First-principles data

Compound; Space group; System; Method; Calculated smallest valence-to-conduction band gap at the same k-point [eV]; observed
cubic Li3Sb; -; -; HSEsol; 3.029; Li3Sb (Fm-3m): smallest direct gap 3.1 eV (film, optical)
Ga2AlSb3; P3m1, #156; -; HSE06@PBE; 0.853; -
rutile-type ZrO2; P42/mnm; (001) surface, 9.7 Å film; HSE06; 5.421; bulk ZrO2 (monoclinic, P21/c): smallest direct gap 5.3 eV (electron energy loss spectroscopy)
C; Fd-3m; (111) surface, 10.3 Å film, hydrogen-capped; HSE06@PBE; 3.437; bulk C (Fd-3m): smallest direct gap 7.3 eV (ultraviolet reflectance with Kramers-Kronig analysis)
ordered InTe0.5Se0.5; R3m, #160; isolated sheet, 1 layer; PBE+D3(BJ); 1.141; -
baddeleyite-type NbNO; -; -; HSE06@PBE; 3.163; NbNO (P21/c): optical gap 2.1 eV (at an unstated temperature, on a film)
Si2GeN4; P2_1/m, #11; -; LDA; 3.937; -
InN; F-43m; (110) surface, 5.4 Å film; revTPSS; 0.765; bulk InN (zincblende, F-43m): band gap 0.61 eV (direct)
ordered In0.5Ga0.5S; R3m, #160; isolated sheet, 2 layers; HSE06@PBE; 2.251; -
orthorhombic InS; Pnnm; -; HSE06; 2.320; smallest direct gap 2.45 eV (single crystal, 290 K, electroreflectance)
rhombohedral Bi2Se3; R-3m, #166; isolated sheet, 3 layers; PBE0@PBE; 1.175; Bi2Se3 (tetradymite-type layered, R-3m): optical gap 0.63 eV (few layers, film, 3 layers, optical absorption)
Na3HF2; C2/m; -; HSE06@PBE; 5.386; -
LiBiSeTe; Pmn2_1, #31; (100) slab, 6.7 Å film; HSE06@PBE; 1.176; -
Pb3S2Se; I4/mmm, #139; (110) slab, 6.0 Å film; PBE0@PBE; 2.627; -
cubic AlSb; -; -; PBE; 1.256; smallest direct gap 2.15 eV
alpha-HAlO2; -; (010) slab, 5.7 Å film; PBEsol; 4.426; -
rock-salt TlI; -; -; HSE06; 2.873; TlI (Cmcm): band gap 2.8 eV
InAlO3; P6_3/mmc, #194; (10-10) slab, 8.5 Å film; HSE06; 3.046; -
Ta2O5; Pmmn; (010) surface, 6.5 Å film; HSE06@PBE; 4.803; bulk Ta2O5 (Amm2): band gap 4.0 eV (powder, diffuse reflectance)
RbBSe3; P2_1/c, #14; (001) slab, 8.9 Å film; HSE06@PBE; 2.715; -
ordered W0.5Mo0.5Se2; Pmma, #51; isolated sheet, 2 layers; PBEsol; 1.288; bulk W0.5Mo0.5Se2 (alloy, P63/mmc): smallest direct gap 1.56 eV (optical absorption at room temperature)
SnPtS4; P2/m, #10; -; HSE06; 1.731; -
ordered PbS0.5Se0.5; Pmn2_1, #31; -; HSEsol; 0.560; PbS0.5Se0.5 (alloy, Fm-3m): band gap 0.33 eV (300 K)
beta-GaN; -; (110) slab, 6.4 Å film; PBE0@PBE; 3.608; bulk GaN (cubic, F-43m): band gap 3.3 eV
ZB GaAs; -; (110) slab, 10.1 Å film; HSE06@PBE; 1.745; bulk GaAs (sphalerite, F-43m): band gap 1.43 eV (at Γ)
rock-salt MgSe; Fm-3m, #225; (110) slab, 3.9 Å film; WC; 1.787; bulk MgSe (zinc blende, F-43m): band gap 4.05 eV (300 K)
rock-salt NaCl; Fm-3m; (001) surface, 5.6 Å film; PBEsol; 5.088; bulk NaCl (rock-salt, Fm-3m): band gap 8.5 eV (approximate)
ordered Ga0.5Al0.5As; Pmc2_1, #26; (010) slab, 6.9 Å film; PBE0@PBE; 2.763; -
ordered Si1.5Ge0.5C; C2, #5; (100) slab, 5.0 Å film; HSE06@PBE; 0.820; -
Cs2O; -; slab model of the (11-20) surface, about 8 Å thick, with K for the outermost Cs; r2SCAN; 0.687; -
Li5AlO4; Pmmn; -; PBEsol; 4.971; -
Sn2Ge2SeTe3; Cm; (010) surface, 6.5 Å film; HSE06@PBE; 1.147; -